DFT results

| Formula | Space group | Case | Theory | Result | experiment |
|---|---|---|---|---|---|
| AlPaO4 | I41/a | - | DFT-r2SCAN | atomic volume 11.5 Å³/atom | - |
| K2SiO3 | Cmcm | - | DFT-r2SCAN | atomic volume 16.5 Å³/atom | K2SiO3 (P21/c): volume = 16.80 Å³/atom (diffraction) |
| Rb$_{4}$PbU$_{3}$O$_{12}$ (rubidium lead uranium oxide) | Im$\bar{3}$m | N at the O position | r2SCAN, against HSE06's band edges | depth of the donor charge transition level from the CBM 2.13 eV; acceptor transition level of the dopant relative to the valence-band maximum 1.36 eV; deepest defect transition level, from the nearer of the VBM and CBM 1.36 eV | - |
| Cs$_{2}$F$_{6}$Te | P31c | - | r2SCAN+rVV10 | net magnetization 0.00 μB per atom | - |
| 10^20.35 cm⁻³ Na-doped SnS from growth at 670 °C and anion share 1 | - | - | VASP (PBEsol with hybrid band edges) | log₁₀ of the hole density in cm⁻³ 20.35; acceptor ionization energy E$_{A}$ 0.00140 eV; compensating charge density (log10 of the value in cm⁻³) 16.49; supersaturation of the dopant -0.0855 eV | - |
| Ba2YTaO6 | I4/m | - | DFT-PBEsol | theoretical density 7.19 g cm⁻³ | - |
| takedaite (tricalcium borate) | - | - | r2SCAN (on a learned potential's structures, which DFT didn't relax again where its forces were small, with any size correction from that potential's own relaxations) | migration energy of interstitial copper 0.63 eV | - |
| Y3AsS3 | Pm-3m | - | DFT-r2SCAN | formation enthalpy -2.10 eV atom⁻¹ | - |
| Cu2ZrSn | P63/mmc | (11-20) surface | RPBE | DFT-RPBE adsorption energy E$_{ads}$ of C 2.23 eV | - |
| dimagnesium silicate (Mg$_{2}$SiO$_{4}$) | Fd$\bar{3}$m | - | DFT-r2SCAN | theoretical density 3.57 g cm⁻³; formation energy with respect to competing phases 55 meV atom⁻¹; cohesion energy 5.80 eV atom⁻¹ | density = 3549 kg/m³ (spinel) |
| Ge$_{4}$Mg$_{3}$O$_{18}$TeZn$_{4}$ | P3 | - | DFT-PBEsol | formation enthalpy -1.82 eV atom⁻¹ | - |
| Ca$_{3}$H$_{2}$La$_{8}$N$_{9}$ | C2/m | (001) slab, alternative termination | r2SCAN+rVV10 | WF 2.31 eV | - |
| AgSb$_{2}$SnTe$_{5}$ | P3m1 | - | r2SCAN+rVV10 | formation energy with respect to competing phases 71 meV atom⁻¹; DOS at E$_{F}$ 0.48 per eV per atom | - |
| SnNbS$_{2}$ (tin niobium sulfide) | P6$_{3}$/mmc | - | DFT-PBE | theoretical density 5.34 g cm⁻³; formation energy with respect to competing phases -5 meV atom⁻¹; cohesion energy 4.97 eV atom⁻¹; DOS at E$_{F}$ 0.28 per eV per atom | density = 5.51 g/cm³ (X-ray density, X-ray powder diffraction) |
| Ca in 10 nm of Ga17In19N36 | - | - | HSE06 multiphonon and radiative capture coefficients in Shockley-Read-Hall statistics | log10 of the trap-assisted (SRH) recombination lifetime -7.18 s | - |
| Pb3ZnSi5O14 | P321 | - | r2SCAN+U, scaled to measurement | Mn²⁺ luminescence energy from r2SCAN+U 1.71 eV | - |